Calculated properties

We ran r2SCAN on CoP2 (space group P21/c) and found that its volume is 13.0 Å³ per atom.
In the lab, Cr3B4 (Immm) shows a volume of 8.20 Å³/atom (diffraction). When Cr3B4 (space group Immm) is calculated with BLYP, the volume is 8.2 Å³ per atom.
In the lab, SbO2 (Pna21) shows a volume of 12.81 Å³/atom (diffraction). We ran HSE06+D3 on alpha-SbO2 and found that its volume is 12.6 Å³ per atom.
When W5B21 (space group P6_3/m) is calculated with revPBE+D3, the volume is 8.3 Å³ per atom.
Experiment gives LiMgPO4 (Pnma) a volume of 10.05 Å³/atom (diffraction). When olivine-type LiMgPO4 is calculated with BLYP, the volume is 10.6 Å³ per atom.
As measured, CsCuS6 (P-1) has a volume of 25.24 Å³/atom (diffraction). We ran r2SCAN on CsCuS6 (space group P-1) and found that its volume is 26.2 Å³ per atom.
When ReB4 (space group P6_3/mmc) is calculated with HSEsol, the volume is 7.8 Å³ per atom.
In the lab, ThC2 (C2/c) shows a volume of 14.69 Å³/atom (diffraction). We ran HSE06 on monoclinic ThC2 and found that its volume is 15.5 Å³ per atom.
When Ir3Ge7-type Mo3Sb7 is calculated with OFR2, the volume is 21.9 Å³ per atom.
When In4Te3 (Pnnm) is measured, the volume is 31.62 Å³/atom (diffraction). When In4Te3 (space group Pnnm) is calculated with rev-vdW-DF2, the volume is 32.6 Å³ per atom.
In experiments on Th3Si2 (P4/mbm), the volume is 25.50 Å³/atom (diffraction). When Th3Si2 (space group P4/mbm) is calculated with optB88-vdW, the volume is 25.8 Å³ per atom.
We ran HSE06 on Pd2ZrIn (space group Fm-3m) and found that its volume is 17.8 Å³ per atom.
As measured, La2O3 (Ia-3) has a volume of 18.62 Å³/atom (diffraction). When hexagonal La2O3 is calculated with PBE, the volume is 16.6 Å³ per atom.
In the lab, CeB6 (Pm-3m) shows a volume of 10.11 Å³/atom (100 K, diffraction). We ran rev-vdW-DF2 on CeB6 (space group Pm-3m) and found that its volume is 9.9 Å³ per atom.
In the lab, Tl2Te3 (Cc) shows a volume of 32.91 Å³/atom (diffraction). When Tl2Te3 (space group Cc) is calculated with HSE06, the volume is 36.5 Å³ per atom.
Experiment gives SmScO3 (Pnma) a volume of 12.70 Å³/atom (diffraction). When orthorhombic perovskite SmScO3 is calculated with MS2, the volume is 12.6 Å³ per atom.
We ran BEEF-vdW on LiSrAl3N4 (space group P-1) and found that its volume is 11.8 Å³ per atom.
We ran r2SCAN on 211 MAX phase Nb2AlC and found that its volume is 14.5 Å³ per atom.
In the lab, CrCl3 (P3212) shows a volume of 22.60 Å³/atom (diffraction). We ran HSEsol on monoclinic CrCl3 and found that its volume is 23.8 Å³ per atom.
Measurements on BiSCl (Pnma) find a volume of 25.33 Å³/atom (diffraction). When demicheleite-(Cl) (BiSCl) is calculated with SCAN, the volume is 26.4 Å³ per atom.
Experimentally, Tl4PbTe3 (I4/mcm) has a volume of 31.96 Å³/atom (diffraction). We ran revPBE+D3 on Tl4PbTe3 (space group I4/mcm) and found that its volume is 31.7 Å³ per atom.
When rocksalt HfC (space group Fm-3m) is calculated with rev-vdW-DF2, the volume is 12.4 Å³ per atom.
When KGaSnSe4 (space group I222) is calculated with rev-vdW-DF2, the volume is 30.8 Å³ per atom.
Measurements on Rb4Ge(P2S6)2 (C2/c) find a volume of 27.35 Å³/atom (293 K, diffraction). When Rb4Ge(P2S6)2 (space group C2/c) is calculated with r2SCAN, the volume is 28.5 Å³ per atom.